DFT results

| formula | symmetry | case | method | remark | formation energy [eV/atom] | experiment |
|---|---|---|---|---|---|---|
| LaRbSi4 | C2221 | - | LDA | - | -0.2 | - |
| BaSc2HfO6 | Pmc21 | - | MACE-MPA-0 (machine-learned potential) | - | -3.4 | - |
| ordered Ba0.5Sr0.5TeO3 | Pm | - | PBEsol | - | -2.0 | - |
| SrPtAs | P63/mmc | - | PET-OMAD-S (machine-learned potential) | - | -1.0 | - |
| potassium tetrabromopalladate(II) | P4/mmm | - | LDA | doubtful: it includes the strain energy of another functional's geometry | -1.4 | formation enthalpy = -938.1 kJ/mol (298 K) |
| WNbTe4 | Cm | two-dimensional (2D) nanosheet, 1 ML | rVV10 | - | 0.0 | - |
| WSiO4 | I41md | - | PBE | doubtful: it includes the strain energy of another functional's geometry | -2.0 | - |
| Al2Cl3F3 | Fmmm | - | r2SCAN | - | -2.6 | - |
| FeCo4 | I4/mmm | - | MACE-MPA-0 (machine-learned potential) | - | 0.0 | - |
| ordered W0.5Mo0.5Si2 | C2/m | - | RPBE | - | -0.4 | - |
| MoCrCN | P-6m2 | - | PBEsol | - | -0.4 | - |
| Hf3ZrSeS7 | - | sheet | PBEsol | doubtful: it includes the strain energy of another functional's geometry | -1.5 | - |
| CuBiO3 | R-3c | - | SevenNet-l3i5 (machine-learned potential) | - | -0.7 | - |
| SnHfTeSSe2 | - | two-dimensional (2D) nanosheet | RPBE | - | -0.8 | - |
| ordered RbAuI0.5Cl2.5 | P1 | - | PBEsol | - | -1.0 | - |
| cesium dichloroiodide | R-3m | - | PET-MAD-S 1.6 (machine-learned potential) | - | -1.4 | formation enthalpy = -511 kJ/mol (powder, reaction calorimetry with aqueous silver nitrate) |
| matlockite-type PbFBr | - | - | vdW-DF | - | -2.0 | - |
| Cu3Al2InO6 | C2/m | - | r2SCAN | - | -1.9 | - |
| ReMoS4 | Pmma | - | r2SCAN | doubtful: it includes the strain energy of another functional's geometry | -0.7 | - |
| silver perrhenate scheelite | - | - | BLYP | doubtful: it includes the strain energy of another functional's geometry | -1.4 | formation enthalpy = -735.8 kJ/mol (evaluated thermochemical data) |
| TaReS2Te2 | Imm2 | - | PBE | doubtful: it includes the strain energy of another functional's geometry | -0.6 | - |
| Mo3S5Se | Cm | - | PBE+D3(BJ) | - | -1.0 | - |
| Ga3In3Se5Te | Cm | - | MACE-MPA-0+D3(BJ) (machine-learned potential) | - | -0.5 | - |
| C40 tantalum digermanide | - | - | PBE | - | -0.2 | - |